First-principles data

1. half-Heusler SnPtTi in F-43m, No. 216: PBEsol atomic volume 19.4 Å³/atom [observed: volume 19.48 Å³/atom (diffraction)]
2. BaCd4GeSi2 in P4/mmm: BEEF-vdW atomic volume 24.8 Å³/atom
3. Ti3Sb in Pm-3n, No. 223, ε_biax = -1.6% in the (001) plane: PBEsol atomic volume 16.7 Å³/atom [observed: unstrained Ti3Sb (Pm-3n): volume 17.76 Å³/atom (diffraction)]
4. ordered Sn0.5Ge0.5Pb2 in P-3m1, No. 164: PBEsol atomic volume 36.4 Å³/atom
5. ordered In0.5Ga0.25Al0.25Sb0.5As0.5 in Cm, No. 8, -1.6% [001] uniaxial strain: PBEsol atomic volume 28.2 Å³/atom
6. RuTiSrBaO6 in F-43m, No. 216, +4.5% [111] uniaxial strain: PBEsol atomic volume 12.4 Å³/atom
7. potassium thiogallate (KGaS2) in I-42d, No. 122: PBEsol atomic volume 24.7 Å³/atom
8. Sr2Pd4As3Pb in P-4m2, -0.75% biaxial strain in the (110) plane: MS-B86bl atomic volume 21.0 Å³/atom
9. Zr2NbRh2 in Immm: HSE06 atomic volume 18.7 Å³/atom
10. Ni12V2Si7 in P-3, No. 147: PBEsol atomic volume 11.5 Å³/atom
11. C6H8As2 in P2_1/c, No. 14, P = 2 GPa: r2SCAN+D3(BJ) atomic volume 9.4 Å³/atom
12. Cd3SSeTe in Imm2, No. 44: r2SCAN atomic volume 23.8 Å³/atom
13. Ga3AlBSb5 in R3m: PBEsol atomic volume 26.5 Å³/atom
14. FeAuSb4 in P2/m, +3% biaxial strain in the (001) plane: PBEsol atomic volume 23.4 Å³/atom
15. Ta2MoS4Se2 in P-6m2: rev-vdW-DF2 atomic volume 20.2 Å³/atom
16. Ta2FeBa3O9 in P-3m1, No. 164, ε_biax = -1.5% in the (0001) plane: r2SCAN+rVV10 atomic volume 13.3 Å³/atom
17. FeRb2F5 in P4/mmm, No. 123, -1.5% [001] uniaxial strain: r2SCAN atomic volume 18.8 Å³/atom [observed: unstrained FeRb2F5 (Pnma): volume 16.48 Å³/atom (diffraction)]
18. Sc3As2Se in P6_3/mmc, No. 194, -3% [0001] uniaxial strain: r2SCAN atomic volume 20.4 Å³/atom
19. Sc2InGaN4 in Amm2: PET-OMat-S (machine-learned potential) atomic volume 14.3 Å³/atom
20. Ir4Fe3Si in I4/mmm, No. 139: PET-OMat-S (machine-learned potential) atomic volume 13.3 Å³/atom
21. Bi-IV in Cmce, -2% uniaxial strain along [010]: PBEsol atomic volume 30.7 Å³/atom [observed: unstrained Bi (R-3m): volume 35.38 Å³/atom (diffraction)]
22. Ni2SSe2 in R-3m, at 1.5 GPa: rev-vdW-DF2 atomic volume 15.7 Å³/atom
23. Ba4Au2SbP in P2/m: PET-OMat-S+D3(BJ) (machine-learned potential) atomic volume 38.0 Å³/atom
24. PbZrSr2O6 in Pmna, No. 53: PBEsol atomic volume 14.2 Å³/atom